First-principles data

r2SCAN predicts that AlFe2W (space group Fm-3m, cubic) has a site magnetic moment (max.) of 1.86 μB, a saturation magnetic polarisation Js of 0.00 T, a magnitude of the spin polarization at the Fermi level of 0.0 % and an energy change from FM to the most stable non-FM ordering of -180 meV per magnetic atom.
r2SCAN predicts that Ba2CuO6Os (space group I4/mmm, tetragonal) has a site magnetic moment (max.) of 0.79 μB, a saturation magnetic polarisation Js of 0.23 T, a magnitude of the spin polarization at the Fermi level of 71 % and an energy change from FM to the most stable non-FM ordering of 5 meV per magnetic atom.
r2SCAN gives LiS4Ta2 (space group P-6m2, hexagonal) a site magnetic moment (max.) of 0.33 μB, a saturation magnetic polarisation Js of 0.04 T, a magnitude of the spin polarization at the Fermi level of 28 % and an energy change from FM to the most stable non-FM ordering of 0.0 meV per magnetic atom.
r2SCAN gives CoMn2 (space group I4/mmm, tetragonal) a site magnetic moment (max.) of 3.40 μB, a saturation magnetic polarisation Js of 0.00 T, a magnitude of the spin polarization at the Fermi level of 0.0 % and an energy change from FM to the most stable non-FM ordering of -183 meV per magnetic atom.
PBEsol predicts that CoNi14In7 (space group Amm2) (remark: the magnetic order is undecided) has a site magnetic moment (max.) of 1.32 μB, a saturation magnetic polarisation Js of 0.00 T, a magnitude of the spin polarization at the Fermi level of 0.0 % and an energy change from FM to the most stable non-FM ordering of -1 meV per magnetic atom.
r2SCAN+U predicts that Cr4KO8 (space group I4/m, tetragonal) has a site magnetic moment (max.) of 2.00 μB, a saturation magnetic polarisation Js of 0.75 T, a magnitude of the spin polarization at the Fermi level of 100 % and an energy change from FM to the most stable non-FM ordering of 25 meV per magnetic atom. Experimentally, Cr4KO8 (I4/m) has a saturation moment per atom of 0.68 μB.
r2SCAN predicts that CrIr2O6 (space group P42/mnm, tetragonal) has a site magnetic moment (max.) of 2.11 μB, a saturation magnetic polarisation Js of 0.00 T, a magnitude of the spin polarization at the Fermi level of 0.0 % and an energy change from FM to the most stable non-FM ordering of -42 meV per magnetic atom.
r2SCAN predicts that Be3CaEuO5 (space group P3, trigonal) (remark: the magnetic order is undecided) has a site magnetic moment (max.) of 6.57 μB, a saturation magnetic polarisation Js of 0.69 T and an energy change from FM to the most stable non-FM ordering of 0.0 meV per magnetic atom.
r2SCAN gives Cr4GaS8 (space group F-43m, cubic) a site magnetic moment (max.) of 2.64 μB, a saturation magnetic polarisation Js of 0.53 T, a magnitude of the spin polarization at the Fermi level of 100 % and an energy change from FM to the most stable non-FM ordering of 8 meV per magnetic atom.
r2SCAN predicts that AgBa2O3 (space group Immm, orthorhombic) has a site magnetic moment (max.) of 0.13 μB, a saturation magnetic polarisation Js of 0.00 T and an energy change from FM to the most stable non-FM ordering of -8 meV per magnetic atom.
PBE predicts that F12Fe3K4 (space group R-3m, rhombohedral) has a site magnetic moment (max.) of 3.71 μB, a saturation magnetic polarisation Js of 0.00 T and an energy change from FM to the most stable non-FM ordering of -51 meV per magnetic atom. Measurements on it find a net moment of 0.285 μB/atom (at 10 K, by magnetisation and neutron diffraction, on a powder).
r2SCAN predicts that Cs5Ni4O9 (space group Imm2, orthorhombic) has a site magnetic moment (max.) of 0.89 μB, a saturation magnetic polarisation Js of 0.00 T and an energy change from FM to the most stable non-FM ordering of -3 meV per magnetic atom.
r2SCAN predicts that Na2Fe2SeS3 (space group P21) has a site magnetic moment (max.) of 3.42 μB, a saturation magnetic polarisation Js of 0.00 T and an energy change from FM to the most stable non-FM ordering of -495 meV per magnetic atom.
r2SCAN+U predicts that CoF6Sr (space group R-3, rhombohedral) (remark: the magnetic order is undecided) has a site magnetic moment (max.) of 0.90 μB and an energy change from FM to the most stable non-FM ordering of 0.0 meV per magnetic atom.
r2SCAN predicts that Cl2F4Ir (space group P-1, triclinic) has a site magnetic moment (max.) of 1.07 μB, a saturation magnetic polarisation Js of 0.00 T and an energy change from FM to the most stable non-FM ordering of -38 meV per magnetic atom.
r2SCAN+rVV10 gives ClMnO (space group Pmmn, orthorhombic) (remark: the magnetic order is undecided) a site magnetic moment (max.) of 3.36 μB, a saturation magnetic polarisation Js of 0.97 T, a magnitude of the spin polarization at the Fermi level of 100 % and an energy change from FM to the most stable non-FM ordering of 4 meV per magnetic atom.
r2SCAN gives MnRhGe (space group Pnma) a site magnetic moment (max.) of 3.89 μB, a saturation magnetic polarisation Js of 1.02 T and a magnitude of the spin polarization at the Fermi level of 3 %.
r2SCAN+U predicts that F7LiMn2 (space group C2/c, monoclinic) (remark: the magnetic order is undecided) has a site magnetic moment (max.) of 3.29 μB, a saturation magnetic polarisation Js of 0.82 T and an energy change from FM to the most stable non-FM ordering of 0.0 meV per magnetic atom.
r2SCAN+U gives F4Mn (space group P-1, triclinic) (remark: the magnetic order is undecided) a site magnetic moment (max.) of 2.35 μB, a saturation magnetic polarisation Js of 0.00 T and an energy change from FM to the most stable non-FM ordering of -4 meV per magnetic atom.
r2SCAN+rVV10 gives Th3U2Pd2Pt13 (space group C2/m) a site magnetic moment (max.) of 1.76 μB, a saturation magnetic polarisation Js of 0.00 T, a magnitude of the spin polarization at the Fermi level of 0.0 % and an energy change from FM to the most stable non-FM ordering of -17 meV per magnetic atom.
r2SCAN+U+rVV10 predicts that Co2VO4 (space group I41/amd) has a site magnetic moment (max.) of 2.59 μB and a saturation magnetic polarisation Js of 0.80 T. In experiments on Co2VO4 (spinel, Fd-3m), the saturation moment per atom is 0.03 μB.
r2SCAN gives CePt5P (space group P4/mmm) a site magnetic moment (max.) of 0.30 μB, a saturation magnetic polarisation Js of 0.03 T, a magnitude of the spin polarization at the Fermi level of 40 % and an energy change from FM to the most stable non-FM ordering of 0.4 meV per magnetic atom.
r2SCAN gives FeMn4Sb4 (space group Imm2, orthorhombic) a site magnetic moment (max.) of 3.87 μB, a saturation magnetic polarisation Js of 1.12 T, a magnitude of the spin polarization at the Fermi level of 20 % and an energy change from FM to the most stable non-FM ordering of 15.7 meV per magnetic atom.
PBE predicts that Cs2MnAuCl6 (space group I4/mmm) has a site magnetic moment (max.) of 3.50 μB, a saturation magnetic polarisation Js of 0.15 T and an energy change from FM to the most stable non-FM ordering of 2.6 meV per magnetic atom.